DFT results

At the PBE0@PBE level, beta-NaFeO2-type MgSiN$_2$ (+2.4% (010) biaxial strain) shows a theoretical electronic band gap of 5.9 eV. Measurements on unstrained MgSiN2 (wurtzite-type superstructure, orthorhombic, Pna21) find a band gap of 5.6 eV (powder, X-ray absorption and emission spectroscopy). According to PBE0@PBE, alpha-LiGaO$_2$ (uniaxial strain ε = +1.2% along [11$\bar{2}$0]) has a theoretical electronic band gap of 6.4 eV. When unstrained LiGaO2 (Pna21) is measured, the band gap is 5.6 eV (powder, optical band gap). According to PBEsol, tetragonal perovskite PbTiO$_3$ (under biaxial strain of +1% in the (001) plane, other dimensions fixed) has a theoretical electronic band gap of 1.9 eV. According to HSE06@PBE, Al2PSb (space group P3m1) (-2% uniaxial strain along [11-20]) has a theoretical electronic band gap of 0.8 eV. According to PBE, ordered Hf$_{0.5}$Ti$_{0.5}$O$_2$ (space group Pc, monoclinic) (ε = +3.6% along [010], all other strain components zero) has a theoretical electronic band gap of 2.7 eV. Measurements on Hf0.5Ti0.5O2 (orthorhombic, Pbcn) find an optical gap of 3.42 eV (film, annealed, indirect allowed transition, XPS Hf:Ti 0.38:0.62, optical absorption). According to HSE06@PBE, rutile GeO$_2$ (space group P4$_2$/mnm, tetragonal) has a theoretical electronic band gap of 3.9 eV. Experiment gives GeO2 (P42/mnm) a band gap of 4.68 eV (rutile, 10 K, optical absorption). At the PBEsol level, PbSnO$_2$Se (space group I4mm, tetragonal) (P = 3 GPa) shows a theoretical electronic band gap of 0.0 eV. According to r2SCAN, Mg3Sb2 (space group P-3m1) (+1% biaxial strain in the (11-20) plane, other dimensions held) has a theoretical electronic band gap of 0.5 eV. Experimentally, unstrained Mg3Sb2 (hexagonal, P-3m1) has a band gap of 0.82 eV. According to PBE, ordered Sn$_{0.375}$Ge$_{0.625}$ (space group Pm, monoclinic) ([100]–[010] shear strain: +3%) has a theoretical electronic band gap of 0.0 eV. At the PBE0 level, InScN2 (space group P-4m2) (-0.5% biaxial strain in the (001) plane) shows a theoretical electronic band gap of 3.0 eV. At the GW (G0W0 from PBE) level, α-CsSnI$_3$ (space group Pm$\bar{3}$m, cubic) shows a theoretical electronic band gap of 0.8 eV. At the r2SCAN level, Zr3VC4 (space group Pm-3m) (+2% biaxial strain in the (110) plane, other dimensions held) shows a theoretical electronic band gap of 0.0 eV. According to HSE06, ordered AlSe$_{0.5}$S$_{0.5}$ (space group P$\bar{6}$m2, hexagonal) has a theoretical electronic band gap of 2.0 eV. According to PW91, RbPbBr$_3$ (space group Pm$\bar{3}$m, cubic) (P = 2 GPa) has a theoretical electronic band gap of 1.4 eV. According to PBEsol, Sc$_2$InN$_3$ (space group Immm, orthorhombic) has a theoretical electronic band gap of 1.1 eV. According to r2SCAN, rhombohedral RbLaS2 (space group R-3m) has a theoretical electronic band gap of 3.0 eV. Measurements on RbLaS2 (R-3m) find an optical gap of 3.84 eV (at room temperature, from photoluminescence excitation spectra, on an Eu-doped single crystal).